## SnPtS3Se in P3m1
r²SCAN+D3(BJ) results
mean atomic volume: 22 Å3/atom

## Ca2O2BrCl2 in C2/m
DFT (LDA) results
mean atomic volume: 20 Å3/atom

## Mg2InN in R-3m
DFT-HSE06 results
mean atomic volume: 17 Å3/atom

## CoRhAs2 in Pmn2_1
DFT (LDA) results
mean atomic volume: 14 Å3/atom

## Mn5Fe3 in R32
MEAM (force field) results
mean atomic volume: 12 Å3/atom

## ZnInGaTe3S in P1
DFT-r2SCAN results
mean atomic volume: 30 Å3/atom

## LuCuSi in P63mc, +1% biaxial strain in the (0001) plane
DFT (LDA) results
mean atomic volume: 16 Å3/atom
observed: unstrained LuCuSi (P63/mmc): volume = 17.33 Å³/atom (diffraction)

## B3 BeTe
TM results
mean atomic volume: 22 Å3/atom

## BeHg6Te7 in R3m
HISS results
mean atomic volume: 33 Å3/atom

## TiO2 in Pna2_1, uniaxial [010] strain of -2%
DFT-PBEsol results
mean atomic volume: 24 Å3/atom
observed: unstrained TiO2 (P42/mnm): volume = 10.41 Å³/atom (diffraction)

## Y5In in P4/mmm
vdW-DF2 results
mean atomic volume: 32 Å3/atom

## SrPtCuZn in R3m, uniaxial [1-100] strain of +0.8%
DFT-r2SCAN results
mean atomic volume: 22 Å3/atom

## ordered Mg0.4Zn0.6O in I-4m2, biaxial ε∥ = -3%, (001) plane
PET-OMat-S+D3(BJ) (machine-learned potential) results
mean atomic volume: 12 Å3/atom

## CrCu8 in I4/mmm
HSEsol results
mean atomic volume: 12 Å3/atom

## CaRh2GaSi in I4mm, pressure: 5 GPa
DFT-r2SCAN results
mean atomic volume: 17 Å3/atom

## rhombohedral BiFeO3 in R3c, biaxial ε∥ = -1%, (0001) plane
MACE-MPA-0 (machine-learned potential) results
mean atomic volume: 13 Å3/atom
observed: unstrained BiFeO3 (R3c): volume = 12.40 Å³/atom (10 K, diffraction)